Relaxed structures from a DFT study of GaN (P63mc) with As on 6.25% of the N sites (2.7×10²¹ cm⁻³); periodic array of neutral dopants, at the undoped r2SCAN lattice

They can include metastable forms, forms that only their symmetry keeps from distorting, and reference structures, such as a clean host or a free molecule. Many lattices were held, and may come from another functional.

A doped cell (Ga16AsN15), relaxed in r2SCAN on the undoped crystal's lattice:
{"group": "P3m1", "cell": {"a": 6.368, "c": 10.369}, "sites": [["As", "1b", "1/3", "2/3", 0.821], ["Ga", "1a", 0, 0, 0.2446], ["Ga", "1a", 0, 0, 0.7514], ["Ga", "1b", "1/3", "2/3", 0.0363], ["Ga", "1b", "1/3", "2/3", 0.5011], ["Ga", "3d", 0.3279, 0.164, 0.4957], ["Ga", "3d", 0.3367, 0.1683, 0.9998], ["Ga", "3d", 0.5025, 0.0051, 0.2558], ["Ga", "3d", 0.5161, 0.0322, 0.7379], ["N", "1a", 0, 0, 0.0571], ["N", "1a", 0, 0, 0.563], ["N", "1b", "1/3", "2/3", 0.312], ["N", "3d", 0.3278, 0.1639, 0.3112], ["N", "3d", 0.3344, 0.1672, 0.8109], ["N", "3d", 0.5031, 0.0061, 0.5527], ["N", "3d", 0.5048, 0.0097, 0.0709]]}
